Computed values

At the PBEsol level, ZrTiGeSi₃ [C2] ((001)-plane biaxial strain: -3%) shows an electronic density of states near the Fermi level (within about 0.2 eV) of 0.360 states/eV per atom.

According to MACE-MPA-0 (machine-learned potential), nickel monosilicide (NiSi) [Pmmn] (under 8 GPa) (remark: doubtful: it relaxed to a cell whose proportions differ from the given one's by over 8%) has a lowest optical phonon frequency at Γ (imaginary shown as negative) of 166.4 cm^-1.

According to MACE-MPA-0 (machine-learned potential), InGa₃Sb₃As [Amm2] has an enthalpy of formation of -0.14 eV per atom.

At the r2SCAN level, Pb3Ge5 [Cm] (on the lattice of Sn3Ge5) shows a total DOS at the Fermi energy of 0.140 states/eV per atom.

According to HSE06, BaSrHfTiO₆ [P4/nmm] ((001)-plane biaxial strain: -0.75%) has a calculated smallest valence-to-conduction band gap at the same k-point of 3.342 eV.

According to r2SCAN, Y₂GeSiO₇ [Cm] has an a-axis length of 6.948 angstrom, a lattice constant b of 9.067 angstrom, a c-axis length of 4.841 angstrom, a density of 4.347 g/cm³, a mean nearest-neighbour (NN) spacing of 1.779 angstrom and an interaxial angle β in the conventional cell of 102.0 deg.

At the r2SCAN level, bcc cesium shows a B0 of 2 GPa. As measured, it has a bulk modulus of 2 GPa (298 K, isothermal).

At the PBE level, Ru2IrNi [P3m1] shows an in-plane ρ0 × λ (⊥ c) of 5.808 10⁻¹⁶ Ω m² and a ρλ along the c-axis of 6.764 10⁻¹⁶ Ω m².

At the LDA level, Al2SeS [P-6m2] shows a calculated band gap Eg of 1.16 eV.

According to r2SCAN, TlAlH₄ [P4/mmm] has a mh* (harmonic average over directions) of 0.402 m_0.

According to optB88-vdW, Na₆ZnSn₂ [C2/m] ((010)-plane biaxial strain: +2.4%) has an electronic density of states near the Fermi level (within about 0.2 eV) of 0.117 states/eV per atom.

At the PBE+D3 level, rhombohedral Bi [R-3m] shows a mean atomic volume of 35.5 A^3/atom. Experimentally, it has a volume of 34.99 Å³/atom (4 K, diffraction).

At the PBEsol level, Sr₂MnO₃Cl [P4/nmm] (ferromagnetic (100) planes stacked antiferromagnetically) shows a density of 4.851 g/cm³ and a mean nearest-neighbour (NN) spacing of 2.247 angstrom.

According to PBEsol, Pd2Si [P63/mmc] (at 3 GPa) has an electronic density of states near the Fermi level (within about 0.2 eV) of 0.449 states/eV per atom.

According to r2SCAN, W3Zr2Si4 [C2/m] has a mean atomic volume of 15.8 A^3/atom.

According to HSE06@PBE, yttrium orthoaluminate (YAlO₃) [R3̄] (under 2 GPa) has a calculated smallest valence-to-conduction band gap at the same k-point of 6.809 eV.